Computed values

We ran HSE06 on VNi2Al [P4/mmm] (+2% (001) biaxial strain) and found that its cell volume per atom is 11.7 A^3/atom.

When Ta2CoMo6 [C2/m] is calculated with PBEsol, the electronic density of states near the Fermi level (within about 0.2 eV) is 0.869 states/eV per atom, the spin polarization near the Fermi level is 4.99 % and the maximum local spin moment is 1.251 μ_B.

When monochlorosilane [Cmc21] is calculated with HSE06+D3, the calculated E_g (direct) is 6.949 eV.

We ran SCAN+rVV10 on lanthanum ferrite [R-3c] (moments aligned in the same direction) and found that its calculated bandgap is 0.00 eV.

When BaSrCo4O8 [P-31m] (cell parameters taken from BaSrFe4O8) is calculated with r2SCAN, the total magnetic moment per atom is 1.14 μB per atom.

We ran PBEsol on BiVH6 [R-3] and found that its ΔE_f is 0.45 eV per atom.

We ran r2SCAN on InGeTe3 [P21/m] and found that its electronic density of states near the Fermi level (within about 0.2 eV) is 0.297 states/eV per atom.

We ran r2SCAN on Y2C electride [R-3m] and found that its a is 3.620 angstrom, its unit cell dimension c is 18.36 angstrom, its calculated density is 4.537 g cm⁻³, its mean distance to the closest neighbouring atom is 2.487 angstrom, its shortest bond length from Y to its first coordination sphere is 2.487 angstrom and its longest Y–neighbour distance in the first coordination sphere is 2.487 angstrom. In experiments on it, a = 3.617, c = 17.96 Å (anti-CdCl2 type).

When YZnAsO [P4/nmm] is calculated with MACE-MPA-0 (machine-learned potential), the C44 is 24.34 GPa, the VRH Poisson's ratio is 0.317, the longitudinal wave speed c_L in a polycrystal is 4.883 km s⁻¹, the S-wave velocity of the polycrystalline material is 2.526 km s⁻¹ and the Debye temperature (elastic) is 325.1 K.

When Mg3La4Sn [R-3m] is calculated with r2SCAN, the electronic density of states near the Fermi level (within about 0.2 eV) is 0.946 states/eV per atom.

We ran r2SCAN on chromium monosilicide [P21/c] (-3% strain along [100], no Poisson relaxation) (remark: doubtful) and found that its E_strained − E_unstrained is 16.23 meV atom⁻¹.

We ran PBEsol on RbK4AgAs2 [R-3m] and found that its conduction-band effective mass is 0.19 mₑ.

We ran PBEsol on Rh5Ge [C2/m] (-3% (001) biaxial strain) and found that its calculated bandgap is 0.00 eV.

We ran r2SCAN on Cu2ZnGeS2Te2 [C2] and found that its conduction-band effective mass is 0.09 mₑ.

We ran r2SCAN on MgPt2Si2 [Cmcm] (on the lattice of MgNi2Si2) and found that its electronic density of states near the Fermi level (within about 0.4 eV) is 0.251 states/eV per atom.

We ran BEEF-vdW on RhAsS [Pmn21] and found that its G_H is 72.85 GPa, its E_VRH is 183.4 GPa, its VRH Poisson's ratio is 0.259, its longitudinal wave speed c_L in a polycrystal is 5.796 km s⁻¹, its S-wave velocity of the polycrystalline material is 3.308 km s⁻¹ and its Debye temperature (elastic) is 422.0 K.

We ran r2SCAN+D3(BJ) on CFN [Imm2] (remark: doubtful) and found that its cell volume per atom is 15.9 A^3/atom.

We ran PET-MAD-S 1.6 (machine-learned potential) on La2NSF [C2/m] (remark: without LO-TO splitting) and found that its ω_max(Γ) is 509 cm^-1.

We ran MACE-MPA-0 (machine-learned potential) on Y2HfScZn12 [P-6m2] (remark: without LO-TO splitting) and found that its ω_max(Γ) is 180 cm^-1.

When H8P2ClF [F-43m] is calculated with r2SCAN (remark: doubtful), the direction-averaged hole mass m_h (harmonic mean) is 1.669 mₑ.

When PtRu8 [I4/mmm] is calculated with PBEsol, the electronic density of states near the Fermi level (within about 0.2 eV) is 1.038 states/eV per atom, the G_H is 209.9 GPa, the E_VRH is 521.2 GPa, the C11 is 642.5 GPa, the C12 is 130.1 GPa and the C13 is 235.1 GPa.

We ran PBEsol on LiGaSnSe4 [Ama2] (remark: doubtful: the gap is so narrow that the bands may be inverted) and found that its conduction-band effective mass is 0.12 mₑ.

We ran HSE06 on Ba2Ag2ZnO2Te2 [I4/mmm] (cell parameters taken from Ba2Ag2ZnO2Se2) and found that its calculated E_g (direct) is 1.288 eV.

We ran r2SCAN on lead metastannate [R-3] (uniaxial [1-100] strain of +3%) and found that its mean transverse normal strain is -1.724 %.

When MnTe2 [R-3m] is calculated with TM, the electronic density of states near the Fermi level (within about 0.2 eV) is 0.536 states/eV per atom, the spin polarization near the Fermi level is 28.31 % and the maximum local spin moment is 3.174 μ_B. Experiment gives MnTe2 (cubic, Pa-3) an ordered moment of 5 μB (for Mn, 4.2 K).

When RbCrTeO6 [P312] (external pressure of 15 GPa) is calculated with PBEsol, the maximum local spin moment is 0.960 μ_B, the E_MCA (positive: easy axis, negative: easy plane) is -0.010 meV atom⁻¹, the MCA energy density (+ easy axis, − easy plane) is -0.131 MJ/m³ and the element-resolved orbital moment for the most magnetic element is -0.003 μ_B.

We ran HSE03 on WCu3 [Immm] and found that its electronic density of states near the Fermi level (within about 0.4 eV) is 0.469 states/eV per atom.

When In2Ga2Te3S [Cm] is calculated with r2SCAN (remark: doubtful: the cells may differ in a second way, such as a distortion that only some of them made, so their differences needn't come from the stated change), the relative energy vs. Fmm2 ordering is -0.220 meV atom⁻¹.

We ran PBEsol on lanthanum stannate [Fd-3m] (-3% strain along [001], no Poisson relaxation) and found that its conduction-band effective mass is 0.36 mₑ.

We ran LAK on alpha-SnS [Pnma] (-1.6% biaxial strain in the (001) plane) and found that its calculated bandgap is 1.26 eV. Measurements on unstrained SnS (orthorhombic (GeS-type, Pnma)) find a band gap of 1.16 eV (single crystal, 20 K, x-polarised optical absorption).

When arsenic monoselenide [P21/c] is calculated with HSE06+D3(BJ), the calculated bandgap is 1.82 eV. When AsSe (amorphous) is measured, the optical gap is 1.55 eV (298 K, glass; edge at 15% transmission, 0.178 cm thick (absorption about 8 cm-1), optical transmission).

When Sr3Sb2O8 [R-3m] is calculated with evGW@r2SCAN (remark: doubtful: the differences between the cells may be largely numerical noise or rounding), the calculated bandgap is 5.68 eV.